Calculated properties

| crystal | symmetry | system | theory | remark | result | measured |
|---|---|---|---|---|---|---|
| ordered NiSe0.5Te0.5 | - | sheet | AM05 | - | electronic density of states near the Fermi level (within about 0.2 eV) 0.919 states/eV per atom | - |
| WC-type NbN | P-6m2 | - | r2SCAN meta-GGA | - | electronic density of states near the Fermi level (within about 0.2 eV) 0.084 states/eV per atom; Voigt–Reuss–Hill shear modulus 226.7 GPa; VRH Young's modulus 553.9 GPa; elastic stiffness c11 600.8 GPa; elastic stiffness c12 216.0 GPa; elastic stiffness c13 137.9 GPa | NbN (hexagonal epsilon, P63/mmc): shear modulus 201 GPa (ceramic, 300 K, ultrasonic measurements); NbN (ε, hexagonal, P63/mmc): Young's modulus 480 GPa |
| D022 TiAl3 | - | -2.4% uniaxial strain parallel to [110] | DFT-LDA | - | electronic density of states near the Fermi level (within about 0.2 eV) 0.399 states/eV per atom; average Fermi velocity 4.870 10⁵ m/s; E_strain 8.213 meV atom⁻¹; uniaxial stress (+ tensile, − compressive) -7.538 GPa | - |
| Ga1 Ge1 Li1 | P6_3mc, no. 186 | (0001) plane strained biaxially by +2% | PBE+D3(BJ) | doubtful | electronic density of states near the Fermi level (within about 0.2 eV) 0.107 states/eV per atom | - |